DFT results

With TPSS, we obtain for In2AlAsSb2 (F222, No. 22) (+3% biaxial strain in the (001) plane) an atomic volume of 25.6 A^3/atom.
With DFT (r2SCAN), we obtain for Ti2SiGeO8 (Immm, No. 71) (+1% biaxial strain in the (001) plane) an atomic volume of 9.6 A^3/atom.
With PET-MAD-S 1.6 (machine-learned potential), we obtain for Cd3Be3S5Se (P3m1) (+1% uniaxial strain along [0001]) an atomic volume of 20.2 A^3/atom.
Calculations on Na2TaBiO6 (P4/mmm, No. 123) (+1% uniaxial strain along [100]) with DFT-PBE yield an atomic volume of 13.7 A^3/atom.
With EAM (force field), we obtain for NiAl (nickel monoaluminide) (C2/m, No. 12) (+2% biaxial strain in the (010) plane) an atomic volume of 12.6 A^3/atom. In the lab, unstrained NiAl (Pm-3m) shows a volume of 11.96 Å³/atom (diffraction).
Calculations on wurtzite InN (P63mc) (-4.5% biaxial strain in the (10-10) plane) with PET-OMat-S (machine-learned potential) yield an atomic volume of 15.3 A^3/atom. Experiment gives unstrained InN (P63mc) a volume of 15.39 Å³/atom (diffraction).
With PET-MAD-S 1.6 (machine-learned potential), we obtain for Hf3ZrO8 (Pmm2, No. 25) an atomic volume of 11.2 A^3/atom.
With PET-OMAD-S (machine-learned potential), we obtain for Ti4Nb3Al9 (P4/mmm, No. 123) (-1% biaxial strain in the (001) plane) an atomic volume of 15.8 A^3/atom.